MoGa2 (P6222); r2SCAN meta-GGA; density of states within about 0.4 eV of the Fermi energy: 0.421 states/eV per atom
monoclinic CoPtSi2 (P2_1); GGA-PBEsol; density of states within about 0.2 eV of the Fermi energy: 0.405 states/eV per atom
PtNiAg2Al6 (Amm2); HSE06 hybrid DFT (remark: doubtful: it includes the strain energy of another functional's geometry); E_form: -0.32 eV per atom
rhombohedral RbScTe2 (R-3m); GGA-PBEsol; volume: 32.8 Å³ per atom
tetragonal V3MoC4 (P4/mmm); MACE-MPA-0 (machine-learned potential); E_form: -0.29 eV per atom
tetragonal NiCo2Ir2ZnGa2 (P4mm); HISS; theoretical VBM–CBM gap: 0.00 eV
tetragonal Hf5Os4Co (P4/mmm), +3% biaxial strain in the (001) plane, other dimensions held; GGA-PBEsol (remark: doubtful); density of states within about 0.2 eV of the Fermi energy: 0.354 states/eV per atom
orthorhombic CN2OSe2 (P2_12_12_1), at 4 GPa; rev-vdW-DF2 (remark: doubtful: the cell isn't fully relaxed); volume: 15.0 Å³ per atom
CoPt6Mn5 (Cmmm); r2SCAN meta-GGA; density of states within about 0.4 eV of the Fermi energy: 0.494 states/eV per atom; DOS spin polarization near EF: -4.50 %; maximum site-projected spin moment: 3.975 μB
trigonal MnCo4Pd (P3m1); PET-OMat-S (machine-learned potential); elastic tensor component C44: 72.29 GPa; Poisson's ratio (Voigt–Reuss–Hill average): 0.307; longitudinal sound speed in the polycrystalline material: 5.753 km s⁻¹; polycrystalline shear wave velocity: 3.038 km s⁻¹; θD from elastic constants: 445.9 K
trigonal Mo3VSe3Te5 (P3m1), at 6 GPa; MS1; density of states within about 0.4 eV of the Fermi energy: 0.136 states/eV per atom; DOS spin polarization near EF: -21.11 %; maximum site-projected spin moment: 0.966 μB
orthorhombic MnFe3 (Pmma), +1.5% uniaxial strain along [100]; PBEsol+DMFT; theoretical VBM–CBM gap: 0.00 eV
trigonal Mn2FeCoNi2 (P3m1), +1.5% shear strain between [11-20] and [1-100]; MEAM (force field); E(ε) − E(0): 0.503 meV per atom; shear stress component: 0.918 GPa
changchengite (IrBiS); DD-r2SCANH; theoretical VBM–CBM gap: 1.24 eV
CaY2TiP4 (P2/m); HSE06 hybrid DFT (remark: doubtful: it includes the strain energy of another functional's geometry); E_form: -1.41 eV per atom
rhombohedral SrVSb2 (R-3m); rVV10; total magnetic moment per atom: 0.37 μB per atom
rhombohedral sulphur, -1.5% biaxial strain in the (11-20) plane; HSE06+D3; theoretical VBM–CBM gap: 3.35 eV; vs experiment: unstrained S (native sulfur, Fddd): band gap 2.6 eV (approximate)
trigonal CaCu2Se2 (P-3m1); RPA@r2SCAN; E_form: -1.02 eV per atom
orthorhombic Cs2MnF4 (cesium tetrafluoromanganate(II)) (Fmmm); GGA-PBEsol; density ρ: 4.855 g/cm^3; average nearest-neighbor distance ⟨dNN⟩: 2.378 angstrom; lattice parameter a: 6.118 angstrom; unit cell dimension b: 6.121 angstrom; lattice parameter c: 14.49 angstrom; mean bond length between the Cs site and its 9 nearest neighbours: 3.047 angstrom
tetragonal CrFe2Co (I-4m2); GGA-PBEsol (remark: doubtful); density ρ: 9.022 g/cm^3; average nearest-neighbor distance ⟨dNN⟩: 2.437 angstrom; lattice parameter a: 3.451 angstrom; lattice parameter c: 6.882 angstrom; mean bond length between the Co site and its 12 nearest neighbours: 2.438 angstrom
rhombohedral BiSb3S3 (R-3m), -2% biaxial strain in the (0001) plane; rVV10; volume: 27.7 Å³ per atom
tetragonal ordered Ba3Si0.5Ge0.5O (I-42m), -1.5% uniaxial strain along [110]; mBEEF; theoretical VBM–CBM gap: 0.38 eV
monoclinic C11H7N (P2_1), at 1.5 GPa; r2SCAN+D3(BJ); volume: 8.9 Å³ per atom; vs experiment: C11H7N (P21) at ambient pressure: volume 10.20 Å³/atom (100 K, diffraction)
orthorhombic CoCu4Al7 (Cmm2); GGA-PBEsol; E_form: -0.13 eV per atom